Calculated properties

When Pb3MgCl8 (space group No. 166) is calculated with r2SCAN+rVV10, the effective mass of holes in the a–b plane is 1.6 mₑ and the c-axis hole effective mass is 3.2 mₑ. We ran r2SCAN+U on Sr3V5O12 (space group No. 142) and found that its cell volume per atom is 13 Å³/atom. When C15H13ClN2O3 (space group No. 2) is calculated with r2SCAN+rVV10, the ΔE(VB1–VB2) is 0.09 eV. We ran r2SCAN+U on Ra2NbMoO6 (space group Fm-3m) and found that its modulus of the Mo atomic spin moment with SO coupling is 1.71 μ_B. When HfSnSi2O7 (space group No. 5) is calculated with DFT (r2SCAN), the formation energy per atom is -2.9 eV atom⁻¹. We ran DFT (r2SCAN) on Ca2PdSn8 (space group P4/mmm) and found that its N(EF) with SOC is 0.39 per eV per atom. In experiments on KBiS2 (R-3m), the band gap is 1.55 eV (powder, diffuse reflectance). When α-NaFeO2-type KBiS2 is calculated with GW (G0W0@r2SCAN), the calculated Eg is 2.4 eV. We ran DFT (r2SCAN) on FeNiSi (space group No. 189) and found that its total magnetic moment per atom is 0.0 μ_B/atom.